Calculated properties

Ge1 O4 Zr1 in P2$_{1}$/m, #11 (+1% axial strain in the [010] direction) was studied in HSE06@PBE, where its calculated band gap E$_{g}$ equals 5.6 eV.
C14 YOs$_{2}$ (biaxially strained by -3% in the (0001) plane) was studied in r²SCAN, where its density of states N(E) averaged over approximately E$_{F}$ ± 0.4 eV equals 0.701 states/eV per atom and its half-trace of the in-plane stress tensor (compression negative) equals -13.37 GPa.
Within GGA-PBE, In1 N3 Sc1 Y1 in I4mm, #107 (biaxially strained by +4.5% in the (110) plane) (remark: doubtful) is found to have a direction-averaged hole mass m$_{h}$ (harmonic mean) of 0.374 m0.
rock-salt SnSb in Fm$\bar{3}$m, #225 (biaxially strained by +1.6% in the (001) plane) was studied in GGA-PBEsol, where its density equals 6.877 g/cm^3, its ⟨d$_{NN}$⟩ equals 3.034 angstrom, its minimum first-shell distance around Sn equals 3.034 angstrom, its maximum first-shell bond length around tin equals 3.094 angstrom and its strain perpendicular to the (001) plane equals -0.368 %. In experiments on unstrained SnSb (B1, Fm-3m), the density is 6.94 g/cm³.
Na3As in P63/mmc was studied in LDA, where its C$_{33}$ equals 65.10 GPa, its C$_{44}$ equals 11.53 GPa, its polycrystalline Poisson's ratio ν (Hill average) equals 0.248, its polycrystalline longitudinal elastic wave velocity v$_{l}$ equals 4.353 km s⁻¹, its v$_{t}$ (polycrystal) equals 2.521 km s⁻¹ and its elastic-constant Debye temperature T$_{D}$ equals 291.2 K.
Pb4 S1 Se1 Te2 in C2/m, #12 was studied in LDA, where its minimum first-shell distance around S equals 2.958 angstrom and its maximum first-shell bond length around sulfur equals 2.963 angstrom.
Ca2Ge in Fm-3m was studied in GGA-PBE, where its unit cell dimension a equals 7.209 angstrom, its density equals 2.708 g/cm^3, its ⟨d$_{NN}$⟩ equals 3.122 angstrom, its minimum first-shell distance around Ca equals 3.122 angstrom and its maximum first-shell bond length around calcium equals 3.122 angstrom.
Ge1 Si1 in P$\bar{6}$m2, #187 was studied in r²SCAN, where its C$_{33}$ equals 201.9 GPa, its C$_{44}$ equals 48.93 GPa, its polycrystalline Poisson's ratio ν (Hill average) equals 0.212, its empirically predicted hardness H$_{V}$ equals 9.093 GPa, its polycrystalline longitudinal elastic wave velocity v$_{l}$ equals 6.506 km s⁻¹ and its v$_{t}$ (polycrystal) equals 3.931 km s⁻¹.
Within r²SCAN+rVV10, a 2D form of Mo2 Nb2 S5 Se3 (+3% in-plane biaxial strain) is found to have a density of states N(E) averaged over approximately E$_{F}$ ± 0.2 eV of 0.447 states/eV per atom.
Al2 Au3 Cu2 Pd2 in P3m1, #156 (+1.5% axial strain in the [0001] direction) was studied in GGA-PBE, where its density of states N(E) averaged over approximately E$_{F}$ ± 0.2 eV equals 0.342 states/eV per atom.
N3 Nb1 Ta1 V1 in P$\bar{6}$m2, #187 (ordered, space group P$\bar{6}$m2, 0% unlike pairs) was studied in LAK, where its density of states N(E) averaged over approximately E$_{F}$ ± 0.4 eV equals 0.113 states/eV per atom.
Ga1 In1 Se2 in P$\bar{6}$m2, #187 was studied in vdW-DF-cx (remark: without LO-TO splitting), where its maximum zone-center phonon frequency (no LO-TO splitting) equals 296 1/cm.
PbSn in R-3m (+3% biaxial strain in the (10-10) plane, other dimensions held) was studied in GGA-PBE (remark: without LO-TO splitting), where its maximum zone-center phonon frequency (no LO-TO splitting) equals 56 1/cm.
lithium niobite (LiNbO$_{2}$) (under an applied pressure of 3 GPa) was studied in PBE+SOC, where its cell volume per atom equals 10 Å³/atom. In experiments on LiNbO2 (P63/mmc) at ambient pressure, the volume is 9.66 Å³/atom (diffraction).
Within HSE06@PBE, Sn3GeO8 in Immm is found to have a calculated band gap E$_{g}$ of 2.7 eV.
MoSi2-type AlAu2 in I4/mmm (on the lattice of MnAu2) was studied in GGA-PBEsol (remark: without LO-TO splitting), where its maximum zone-center phonon frequency (no LO-TO splitting) equals 203 1/cm.
Within GGA-PBE, In1 N2 Sc1 in P4/mmm, #123 (+2% axial strain in the [001] direction) is found to have a calculated band gap E$_{g}$ of 0.2 eV.
Within GGA-PBE, half-Heusler LiZnAs in F$\bar{4}$3m, #216 is found to have a polycrystalline Poisson's ratio ν (Hill average) of 0.205, a polycrystalline longitudinal elastic wave velocity v$_{l}$ of 4.862 km s⁻¹, a v$_{t}$ (polycrystal) of 2.962 km s⁻¹ and an elastic-constant Debye temperature T$_{D}$ of 373.2 K.
Within GGA-PBE, InSe in I4/mcm (remark: doubtful: the gap is so narrow that the bands may be crossed or inverted) is found to have a calculated direct gap E$_{g}$,dir of 0.021 eV. Experiment gives InSe (layered) a smallest direct gap of 1.42 eV (optical).
Within GGA-PBEsol, HfTiSn2O8 in P3m1 (+1.5% uniaxial strain along [0001]) is found to have a cell volume per atom of 28 Å³/atom.
O2 Ti1 in Fd$\bar{3}$m, #227 was studied in GGA-PBEsol (remark: doubtful), where its direction-averaged hole mass m$_{h}$ (harmonic mean) equals 1.281 m0. Experiment gives O2 Ti1 (anatase, I41/amd) a hole mass of 0.8 m_e.
Ag2 Ga1 In1 Te4 in Fmm2, #42 was studied in PET-OMAD-S (machine-learned potential) (remark: without LO-TO splitting), where its maximum zone-center phonon frequency (no LO-TO splitting) equals 204 1/cm.
Within PET-OMAD-S (machine-learned potential), Ga1 O6 Ta1 Ti1 in P4$_{2}$nm, #102 (under an applied pressure of 7.5 GPa) is found to have a cell volume per atom of 10 Å³/atom.
Within vdW-DF-C09, Ag1 H8 Li3 N4 in I$\bar{4}$, #82 (remark: doubtful) is found to have a direction-averaged hole mass m$_{h}$ (harmonic mean) of 2.529 m0.
YAlS3 in Pm-3m (at 2.5 GPa) was studied in SevenNet-l3i5 (machine-learned potential), where its frequency of the lowest Γ-point optical mode (negative values denote imaginary frequencies) equals -172.6 1/cm.
Ti2TaVSi8 in C222 was studied in GGA-PBEsol, where its cell volume per atom equals 14 Å³/atom.
Al6 Ga1 P7 in R3m, #160 was studied in MACE-MPA-0+D3(BJ) (machine-learned potential), where its B$_{0}$ equals 99 GPa.
Nb1 O4 V1 in Cmmm, #65 was studied in SCAN, where its electronic density of states at the Fermi level N(E$_{F}$) equals 0.395 states/eV per atom, its spin polarisation in the vicinity of the Fermi level equals 80.29 % and its largest single-site spin moment (m$_{max}$) equals 1.642 μ_B.
Hg1 Mg1 Se2 in R3m, #160 was studied in r²SCAN, where its cell volume per atom equals 28 Å³/atom.
C1 Si3 in Pmn2$_{1}$, #31 was studied in GGA-PBE, where its frequency of the lowest Γ-point optical mode (negative values denote imaginary frequencies) equals 112.8 1/cm.
Ag1 Ga1 S1 Se1 in Amm2, #38 was studied in PBE+D3(BJ), where its cell volume per atom equals 20 Å³/atom.
Ge1 Sb2 Se2 Te2 in R3m, #160 was studied in PET-MAD-S 1.6 (machine-learned potential), where its frequency of the lowest Γ-point optical mode (negative values denote imaginary frequencies) equals -31.95 1/cm.